DFT-r2SCAN predicts that CoFeSi (space group C2/m) has a mean atomic volume of 11 Å^3/atom.
DFT-r2SCAN predicts that MoNa3O3F3 (space group R3) has a mean atomic volume of 13 Å^3/atom. Experiment gives it a volume of 13.31 Å³/atom (diffraction).
r²SCAN+rVV10 predicts that Cu6Li6Na (space group Immm) has a mean atomic volume of 14 Å^3/atom.
r²SCAN+U gives VCrMg30O32 (space group P4/mmm) a mean atomic volume of 9 Å^3/atom.
DFT-HSE06 predicts that AlIn3Sb4 (space group P-43m) has a mean atomic volume of 33 Å^3/atom.
r²SCAN+rVV10 gives BeCu2GeTe4 (space group I-4) a mean atomic volume of 25 Å^3/atom.
r²SCAN+rVV10 gives SrAl2O4 (space group P21) (no spin) a mean atomic volume of 14 Å^3/atom. Experiment gives SrAl2O4 (P21) a volume of 13.71 Å³/atom (diffraction).
r²SCAN+U predicts that CoLi2F4 (space group Imma) has a mean atomic volume of 10 Å^3/atom.
DFT-r2SCAN predicts that Cu2SrAs2 (space group I4/mmm) has a mean atomic volume of 19 Å^3/atom.
r²SCANh gives Ba2PrSbO6 (space group R-3) a mean atomic volume of 16 Å^3/atom.
r²SCAN+rVV10 predicts that ZnMg4Se5 (space group I-4) has a mean atomic volume of 25 Å^3/atom.
r²SCAN+rVV10 predicts that PdSr8N4 (space group R-3m) has a mean atomic volume of 28 Å^3/atom.
r²SCAN+U predicts that VNb4SrO12 (space group P1) has a mean atomic volume of 13 Å^3/atom.
r²SCAN+rVV10 predicts that corundum-type Nb2Mg4O9 has a mean atomic volume of 11 Å^3/atom. In experiments on it, the volume is 10.79 Å³/atom (diffraction).
DFT-r2SCAN predicts that AlBa2 (space group C2/m) has a mean atomic volume of 48 Å^3/atom.
r²SCAN+rVV10 predicts that Cs2AsTe3 (space group P21/c) has a mean atomic volume of 42 Å^3/atom.
DFT-HSE06 gives SnTi3O8 (space group Immm) a mean atomic volume of 11 Å^3/atom.
r²SCAN+U+rVV10 gives MoVFeO7 (space group P-1) a mean atomic volume of 14 Å^3/atom. When it is measured, the volume is 14.30 Å³/atom (153 K, diffraction).
DFT-r2SCAN gives GaNb8C4 (space group C2/m) a mean atomic volume of 14 Å^3/atom.
DFT-HSE06 predicts that Ag2RbAsS4 (space group I-42m) has a mean atomic volume of 25 Å^3/atom.
DFT-r2SCAN predicts that Cu4Ni3 (space group I4/mmm) has a mean atomic volume of 11 Å^3/atom.
DFT-r2SCAN gives chalcopyrite SnBeAs2 a mean atomic volume of 22 Å^3/atom.
HSE06+D3 predicts that ZnHgS2 (space group R3m) has a mean atomic volume of 22 Å^3/atom.
DFT-r2SCAN predicts that Ga4Au4Ba (space group I4/m) has a mean atomic volume of 21 Å^3/atom.
r²SCAN+rVV10 predicts that ScYSe3 (space group Cmcm) has a mean atomic volume of 23 Å^3/atom.
r²SCAN+rVV10 predicts that Ag2TiO3 (space group C2/c) has a mean atomic volume of 13 Å^3/atom. In experiments on it, the volume is 13.18 Å³/atom (diffraction).
r²SCAN+rVV10 gives InCdAsS (space group R3m) a mean atomic volume of 27 Å^3/atom.
DFT-PBEsol gives Ir2Mg (space group P63/mmc) a mean atomic volume of 16 Å^3/atom. Experimentally, it has a volume of 16.17 Å³/atom (diffraction).
DFT-r2SCAN predicts that Ru7Sc4Ge6 (space group Im-3m) has a mean atomic volume of 16 Å^3/atom.
DFT-r2SCAN predicts that Ba3GeO5 (space group I4/mcm) has a mean atomic volume of 17 Å^3/atom.
DFT-r2SCAN predicts that NiNd2Sb4 (space group P-4m2) has a mean atomic volume of 26 Å^3/atom.
r²SCAN+rVV10 gives PrAsSe (space group P4/nmm) a mean atomic volume of 24 Å^3/atom.